DFT results

| compound | space group | system | measured | functional | average volume per atom [A^3/atom] |
|---|---|---|---|---|---|
| monoclinic Mo5Ni2 | C2/m | - | - | PET-OMat-S (machine-learned potential) | 15 |
| trigonal As2Se3 (arsenic triselenide) | P-3m1 | - | As2Se3 (P21/c): volume = 25.93 Å³/atom (diffraction) | r²SCAN+D3(BJ) | 23 |
| trigonal WTi2S2Se2Te2 | P3m1 | - | - | rVV10 | 23 |
| RuFeP2 | P21/m | +1% biaxial strain in the (001) plane | - | DFT-PBEsol | 12 |
| trigonal HgMnSeTe | P3m1 | - | - | SevenNet-0 (machine-learned potential) | 31 |
| PtN2O2 | R-3m | +1.2% uniaxial strain along [1-100] | - | rev-vdW-DF2 | 14 |
| tetragonal Zr2PdCu | P4/mmm | +1% strain applied along the [110] axis | - | BEEF-vdW | 18 |
| Mg2La2Sb2O | I4/mmm | - | - | r²SCAN+D3(BJ)-ATM | 23 |
| rhombohedral InAlTe2 | R3m | - | - | DFT-PBEsol | 27 |
| tetragonal Li2MoTe4 | I-42m | - | - | r²SCAN+rVV10 | 33 |
| tetragonal SrCuO2 | - | +0.75% strain applied along the [001] axis | - | CHGNet 0.3.0 (machine-learned potential) | 14 |
| rhombohedral Zn5S3Se2 | R3m | -0.75% strain applied along the [0001] axis | - | MACE-MPA-0+D3(BJ) (machine-learned potential) | 21 |
| orthorhombic Pb4Sn3S7 | Imm2 | -4.5% strain applied along the [100] axis | - | DFT-HSE06 | 25 |
| hexagonal Pd2Ge | P-62m | - | - | DFT-r2SCAN | 15 |
| monoclinic Te2O2SeS | Pm | (001) in-plane biaxial strain of +1% | - | HSE06+D3 | 21 |
| triclinic C3I6 | P-1 | - | - | PET-OMAD-S+D3(BJ) (machine-learned potential) | 27 |